compound  symmetry  case  functional  remark  result  lab value
Na2ThAs2  P-3m1  -  r²SCAN+SOC  -  energy of formation -1.06 eV per atom  -
Mo2IrCo5  Amm2  -  rev-vdW-DF2  -  net moment 0.20 μB per atom  -
Sr2FeCuO4  C2/m  at 1.5 GPa  r2SCAN  -  largest spin moment on one atom 2.581 μB  -
Ir6Pt  C2/m  -  r²SCAN+rVV10  -  volume 14.2 Å³ per atom  -
ordered Hg0.2Zn0.8S0.6Se0.4  Imm2  -  Stillinger-Weber (force field)  -  volume 22.1 Å³ per atom  -
CoPt5Zn4  P4/mmm  +0.5% equibiaxial strain in (001)  PBEsol  -  net moment 0.24 μB per atom  -
InSSb  C2/m  -  r²SCAN+D3(BJ)  -  lattice constant a 12.24 Å; lattice constant b 3.988 Å; lattice constant c 7.876 Å; density 5.035 g/cm³; mean distance to the nearest neighbour 2.626 Å; β of the conventional cell 112.9 °  -
beta-indium(II) selenide  -  uniaxial [0001] strain of -2%  rVV10  without LO-TO splitting  top optical phonon 212 cm⁻¹  unstrained InSe (P63/mmc): highest zone-centre phonon 227 cm⁻¹ (micro-Raman at room temperature)